Calculated properties

Crystal	Symmetry	Case	experiment	Method	Result
Ge8SSe7	Cm	substitutional Bi impurity at the Se site (BiSe) (site 1 of 5), 1 in 14	-	r²SCAN+rVV10	unit-cell parameter a 9.020 angstrom; b-axis lattice constant 7.609 angstrom; lattice constant c 10.95 angstrom; mean distance between the dopant and its 3 nearest neighbours 2.772 angstrom; change in average atomic volume 0.764 %
rhombohedral perovskite LaAlO3	-	substitutional Hf impurity at the Al site (HfAl), 1 in 8	-	DFT (r2SCAN)	unit-cell parameter a 5.432 angstrom; lattice constant c 13.27 angstrom; mean distance between the dopant and its 6 nearest neighbours 2.025 angstrom; change in average atomic volume 3.625 %
CsNa2H2F	Immm	-	-	hybrid DFT (HSE06)	unit-cell parameter a 4.125 angstrom; b-axis lattice constant 4.637 angstrom; lattice constant c 11.87 angstrom; density 2.923 g/cm3; avg. NN distance r_NN 2.408 angstrom; separation of the closest pair of atoms 2.233 angstrom
InAl3PAs3	Pmm2	Zn substituting for Al (site 3 of 3), 1 in 12	-	DFT (r2SCAN)	unit-cell parameter a 4.052 angstrom; b-axis lattice constant 4.019 angstrom; lattice constant c 11.54 angstrom; mean distance between the dopant and its 4 nearest neighbours 2.422 angstrom; change in average atomic volume -0.155 %
Be2SnSiAs4	I-4	-	-	DFT (r2SCAN)	unit-cell parameter a 5.477 angstrom; lattice constant c 10.98 angstrom; density 4.682 g/cm3; avg. NN distance r_NN 2.320 angstrom; average distance from As to its 4 nearest neighbors 2.381 angstrom
Y3Sc2AlN6	C2/m	-	-	DFT (r2SCAN)	unit-cell parameter a 5.699 angstrom; b-axis lattice constant 9.866 angstrom; lattice constant c 5.677 angstrom
TaRh7	Fm-3m	substitutional Ir impurity at the Rh site (IrRh) (next to 12 Rh), 1 in 28	-	DFT (r2SCAN)	unit-cell parameter a 7.671 angstrom; mean distance between the dopant and its 12 nearest neighbours 2.702 angstrom; change in average atomic volume 0.064 %
MoRu3Al2	P4/mmm	Ni substituting for Al, 1 in 8	-	DFT (r2SCAN)	unit-cell parameter a 2.990 angstrom; lattice constant c 9.158 angstrom; mean distance between the dopant and its 14 nearest neighbours 2.748 angstrom; change in average atomic volume -0.776 %
AlB2-type YB2	-	substitutional O impurity at the B site (OB), 1 in 16	-	DFT (r2SCAN)	unit-cell parameter a 3.330 angstrom; lattice constant c 3.828 angstrom; mean distance between the dopant and its 3 nearest neighbours 2.167 angstrom; change in average atomic volume 0.752 %
Cu2HgSnS3Se	Cm	substitutional I impurity at the Se site (ISe), 1 in 4	-	DFT (r2SCAN)	unit-cell parameter a 8.029 angstrom; b-axis lattice constant 8.065 angstrom; lattice constant c 6.877 angstrom; mean distance between the dopant and its 4 nearest neighbours 2.881 angstrom; change in average atomic volume 2.670 %
Cu	-	Mn at a substitutional site (MnCu), 12.5% Mn	-	DFT (r2SCAN)	unit-cell parameter a 3.629 angstrom; mean distance between the dopant and its 12 nearest neighbours 2.566 angstrom; change in average atomic volume 4.214 %
IrCu2Al9	P4/mmm	substitutional Si impurity at the Al site (SiAl) (site 4 of 4), 1 in 36	-	DFT (r2SCAN)	unit-cell parameter a 3.873 angstrom; lattice constant c 11.61 angstrom; mean distance between the dopant and its 12 nearest neighbours 2.750 angstrom; change in average atomic volume -0.291 %
SnSb2Te4	R-3m	Cu substituting for Sn, 1 in 4	-	r²SCAN+rVV10	unit-cell parameter a 4.290 angstrom; lattice constant c 41.31 angstrom; mean distance between the dopant and its 6 nearest neighbours 2.945 angstrom; change in average atomic volume -3.721 %
ZnO	P3m1	substitutional Li impurity at the Zn site (LiZn), 1 in 18	-	DFT (r2SCAN)	unit-cell parameter a 3.228 angstrom; lattice constant c 5.213 angstrom; mean distance between the dopant and its 4 nearest neighbours 1.972 angstrom; change in average atomic volume -1.037 %
KLaTi2O6	P4/mmm	Cl substituting for O (site 3 of 3), 1 in 24	-	DFT (r2SCAN)	unit-cell parameter a 3.915 angstrom; lattice constant c 8.070 angstrom; mean distance between the dopant and its 2 nearest neighbours 2.312 angstrom; change in average atomic volume 3.427 %
Ir	-	Ag at a substitutional site (AgIr), 3.7% Ag	-	DFT (r2SCAN)	unit-cell parameter a 3.852 angstrom; mean distance between the dopant and its 12 nearest neighbours 2.759 angstrom; change in average atomic volume 0.616 %
CdZn3S2Te2	P-4m2	substitutional Se impurity at the Te site (SeTe), 1 in 8	-	DFT (r2SCAN)	unit-cell parameter a 4.127 angstrom; lattice constant c 11.66 angstrom; mean distance between the dopant and its 4 nearest neighbours 2.556 angstrom; change in average atomic volume -1.402 %
Sr2TaNb4O9	P4/mmm	substitutional C impurity at the O site (CO) (next to 2 Ta), 1 in 18	-	DFT (r2SCAN)	unit-cell parameter a 4.158 angstrom; lattice constant c 12.07 angstrom; mean distance between the dopant and its 2 nearest neighbours 1.989 angstrom; change in average atomic volume 0.709 %
Pb5Zn5Se8Te2	P1	-	-	DFT (r2SCAN)	unit-cell parameter a 4.133 angstrom; b-axis lattice constant 10.26 angstrom; lattice constant c 15.31 angstrom
TaFe4Rh	F-43m	Ru substituting for Fe, 1 in 16	-	DFT (PBEsol)	unit-cell parameter a 6.650 angstrom; mean distance between the dopant and its 6 nearest neighbours 2.397 angstrom; change in average atomic volume 1.344 %
KAgCO3	Ibca	-	a = 5.775, b = 5.944, c = 20.389 Å (293 K, diffraction, on the paper's own axes)	hybrid DFT (HSE06)	unit-cell parameter a 5.844 angstrom; b-axis lattice constant 6.091 angstrom; lattice constant c 20.46 angstrom
Mg4Ta3MnN8	R-3m	C substituting for N (next to 3 Mg and 3 Ta), 1 in 16	-	DFT (r2SCAN)	unit-cell parameter a 6.174 angstrom; lattice constant c 15.22 angstrom; mean distance between the dopant and its 6 nearest neighbours 2.179 angstrom; change in average atomic volume 0.790 %
Ag5Sn	R32	substitutional Mg impurity at the Ag site (MgAg) (next to 10 Ag and 2 Sn), 1 in 20	-	DFT (r2SCAN)	unit-cell parameter a 5.122 angstrom; lattice constant c 14.48 angstrom; mean distance between the dopant and its 12 nearest neighbours 2.960 angstrom; change in average atomic volume 0.423 %
CaSiN2	Pna21	P substituting for N (site 1 of 2), 1 in 16	-	DFT (r2SCAN)	unit-cell parameter a 5.270 angstrom; b-axis lattice constant 7.338 angstrom; lattice constant c 5.340 angstrom; mean distance between the dopant and its 2 nearest neighbours 2.213 angstrom; change in average atomic volume 4.075 %